DFT results

Formula & Space group & System & Method & Remark & Result & measured \\
\hline
TaAu5 & Cmmm & - & LDA & - & electronic density of states near the Fermi level (within about 0.2 eV) 0.716 states/eV per atom & - \\
Ag2GeSSe2 & Cmc21 & - & BEEF-vdW & doubtful: the gap is so narrow that the bands may be crossed or inverted & calculated lowest direct band-gap energy E_dir 0.309 eV & - \\
intermetallic VPd6In & No. 123 & at 10 GPa & r2SCAN & - & volume strain εV -4.960 % & - \\
HgLi2SiSe3Te & No. 1 & 50% unlike-species pairs, P1 ordering & HSE06 & - & calculated VBM–CBM gap 1.73 eV & - \\
ordered WSe1.5Te0.5 & No. 187 & - & r²SCAN+rVV10 & - & volumetric mass density 9.238 g/cm³; average nearest-neighbor distance 2.584 angstrom; unit-cell edge length a 3.361 angstrom; c lattice constant 26.91 angstrom; average W-site bond length (6 nearest neighbors) 2.584 angstrom & - \\
MgTaRu2 & P4/mmm & - & r2SCAN & - & electronic density of states near the Fermi level (within about 0.2 eV) 0.525 states/eV per atom; average vF 4.876 10⁵ m/s & - \\
ordered Ge2.5Si2.5C & No. 8 & +1.6% [010] uniaxial strain & r2SCAN & - & volume per atom 17.8 Å^3/atom & - \\
SnZr3Se2Te6 & No. 10 & - & rev-vdW-DF2 & - & volume per atom 29.7 Å^3/atom & - \\
platinum palladium silicide (PtPdSi2) & No. 11 & +2.4% isotropic strain within the (010) plane & SCAN & - & calculated VBM–CBM gap 0.00 eV & - \\
intermetallic Pd7Ni & No. 225 & (111)-layered antiferromagnetic order & PBEsol & - & volumetric mass density 11.82 g/cm³; average nearest-neighbor distance 2.711 angstrom & - \\
rutile MgF2 & - & -2% isotropic strain within the (001) plane & optB88-vdW & doubtful: the differences between the cells may be largely numerical noise or rounding & lowest q = 0 optical phonon frequency ν_opt (minus sign if imaginary) 61.06 1/cm & - \\
nickel sulfide (Ni3S4) & No. 227 & at 4 GPa & r2SCAN & - & electronic density of states near the Fermi level (within about 0.4 eV) 0.570 states/eV per atom & - \\
gittinsite (ZrCaSi2O7) & - & - & HLE16 & doubtful & hole effective mass (harmonic mean over directions) 3.656 m_e & - \\
intermetallic Mg2LaNi9 & No. 166 & - & PBEsol & - & volume per atom 13.2 Å^3/atom & - \\
intermetallic Fe5Ga7 & No. 107 & in the unit cell of Fe5Sn7 & PBEsol & - & magnetic moment per atom 0.90 μB/atom & - \\
TiCo2Ni & I-4m2 & - & SevenNet-l3i5 (machine-learned potential) & - & Voigt–Reuss–Hill shear modulus 52.56 GPa; VRH Young's modulus 143.6 GPa; stiffness matrix element C11 234.8 GPa; stiffness matrix element C12 152.4 GPa; stiffness matrix element C13 164.4 GPa; stiffness matrix element C33 187.9 GPa & - \\
barium titanium gallium oxide (BaTi2GaO6) & No. 8 & - & SevenNet-l3i5 (machine-learned potential) & - & bulk elastic modulus 114 GPa & - \\
Ga3BN2Sb2 & No. 6 & - & r²SCAN+D4+SOC & doubtful: it includes the strain energy of another functional's geometry & formation energy -0.15 eV/atom & - \\
MnPt6Ni & P4/mmm & - & PBEsol & - & electronic density of states near the Fermi level (within about 0.2 eV) 1.262 states/eV per atom; spin polarization near EF 0.90 %; maximum local spin moment 3.613 μ_B; MAE (positive for easy axis) -0.205 meV per atom; uniaxial magnetocrystalline anisotropy constant Ku (positive for easy axis) -2.310 MJ/m³; orbital moment of the most magnetic element 0.040 μ_B & - \\
Ru & - & +1.5% [11-20] uniaxial strain & HSEsol & - & calculated VBM–CBM gap 0.00 eV & unstrained Ru (P63/mmc): band gap = 0 eV (a metal, no gap) \\
intermetallic Ta3Pt3Cu4 & No. 156 & - & EAM (force field) & - & stiffness matrix element C11 211.4 GPa; stiffness matrix element C12 228.1 GPa; stiffness matrix element C13 96.93 GPa; stiffness matrix element C33 227.4 GPa; stiffness matrix element C44 25.26 GPa & - \\
barium indium oxide (BaInO3) & No. 221 & - & TPSS & - & volume per atom 15.3 Å^3/atom & - \\
monoclinic CdSiO3 & - & +1% [010] uniaxial strain & HSE06 & - & calculated VBM–CBM gap 4.41 eV & unstrained CdSiO3 (P21/c): band gap = 5.1 eV (powder, 10 K, synchrotron UV-VUV luminescence excitation edge) \\
intermetallic La3Cu2Sn4 & No. 12 & -1% isotropic strain within the (100) plane & r2SCAN & - & unit-cell edge length a 12.03 angstrom; unit-cell edge length b 4.531 angstrom; c lattice constant 8.915 angstrom; volumetric mass density 7.111 g/cm³; average nearest-neighbor distance 2.764 angstrom; shortest La–neighbor distance in the first coordination shell 3.228 angstrom & - \\